Computed values

According to GGA-PBEsol, NiIn2O4 (space group I4/mmm, No. 139) (remark: doubtful) has a mean atomic volume of 11.2 Å³/atom.

According to r²SCAN+D3(BJ), Hf3Ta2Se8Te2 (space group P3m1, No. 156) has a mean atomic volume of 24.8 Å³/atom.

According to HSE, In2AsP (space group P-4m2) has a calculated electronic band gap of 0.65 eV.

According to GGA-PBEsol, a free-standing 2D crystal of ZrSnS2Se2 (remark: doubtful: the gap is so narrow that the bands may be crossed or inverted) has a calculated minimum direct energy gap of 0.778 eV.

At the PET-OMat-S (machine-learned potential) level, PtAu7 (space group Fm-3m) shows a frequency of the lowest Γ-point optical mode (negative values denote imaginary frequencies) of 51.99 1/cm.

At the GGA-PBEsol level, CuSn4 (space group Ccce, No. 68) (biaxially strained by -3% in the (010) plane) (remark: doubtful) shows a N(E) within ~0.2 eV of EF of 0.419 states/eV per atom and a strain energy per atom of 21.12 meV per atom.

According to SevenNet-0 (machine-learned potential), Mg3Al2N4 (space group C2/c) (+1% biaxial strain in the (100) plane) has a strain energy per atom of 1.561 meV per atom and an average in-plane stress (tensile positive) of 2.213 GPa.

According to HSEsol, Sc2HfSiO7 (space group Cm, No. 8) has a calculated minimum direct energy gap of 6.560 eV.

According to DFT-LDA, HfCrTaN3 (space group P3m1, No. 156) has a mass per unit volume of 12.75 g/cc, an average nearest-neighbor distance ⟨dNN⟩ of 2.121 Å, a unit cell dimension a of 3.079 Å, a lattice parameter c of 7.192 Å and a Cr-site bond length averaged over the 6 nearest neighbours of 2.067 Å.

At the DFT-LDA level, ordered VW0.5Mo0.5S4 (space group Pmm2, No. 25) (remark: doubtful: it includes the strain energy of another functional's geometry) shows a formation energy from the elements of -1.06 eV per atom.

According to GGA-PBE, ordered ZnTe0.5S0.5 (space group P-4m2, No. 115) has a direction-averaged hole mass mh (harmonic mean) of 0.229 mₑ.

According to r²SCAN0, ordered WS1.25Se0.75 (space group Pm, No. 6) (Pm ordered phase, 45% dissimilar pairs) has a calculated minimum direct energy gap of 2.630 eV.

At the WC level, InGaAlP3 (space group Imm2, No. 44) shows a direction-averaged hole mass mh (harmonic mean) of 0.230 mₑ.

According to PET-MAD-S 1.6 (machine-learned potential), CuBiTe2 (space group R3m) has a mean atomic volume of 33.1 Å³/atom.

According to GGA-PBEsol, HfTiNbVN4 (space group P2/m, No. 10) (lattice fixed to that of HfTiTaNbN4) has a net magnetization of 0.07 μB per atom.

According to HSE06@PBE, ordered Hf0.25Zr0.75S2 (space group P-4m2, No. 115) has a calculated electronic band gap of 1.74 eV.

According to GW (G0W0 from PBE), ordered W0.5Mo0.5Se2 (space group P-6m2, No. 187) (biaxially strained by +1.5% in the (0001) plane) (remark: doubtful) has a calculated electronic band gap of 1.05 eV. Measurements on W0.5Mo0.5Se2 (monolayer, P63/mmc) find an optical gap of 1.65 eV (monolayer, 12 K, photoluminescence).

At the optB86b-vdW level, VWGe2Si2 (space group P4/mmm, No. 123) (biaxially strained by -1% in the (001) plane) shows a mean atomic volume of 13.9 Å³/atom.

According to EDIP (force field), 4H-SiC (space group P63mc) (+2.4% biaxial strain in the (0001) plane, other dimensions held) has a frequency of the lowest Γ-point optical mode (negative values denote imaginary frequencies) of 197.6 1/cm.

At the r²SCAN level, IrMoO5 (space group Amm2, No. 38) shows a formation energy from the elements of -1.41 eV per atom.

At the HSE06+D3(BJ) level, TiSiC2 (space group R3m, No. 160) (+1.6% [0001] uniaxial strain, lateral dimensions fixed) shows a calculated minimum direct energy gap of 2.161 eV.

At the GGA-PBEsol level, marcasite-type RuSb2 (biaxially strained by -0.75% in the (100) plane) shows a frequency of the lowest Γ-point optical mode (negative values denote imaginary frequencies) of 87.43 1/cm.

According to AM05, TiNbCo4Al2 (space group P4/mmm, No. 123) has a calculated electronic band gap of 0.00 eV.

According to HSE06@PBE, MgCdZn2O4 (space group Pmm2) has a calculated minimum direct energy gap of 2.407 eV.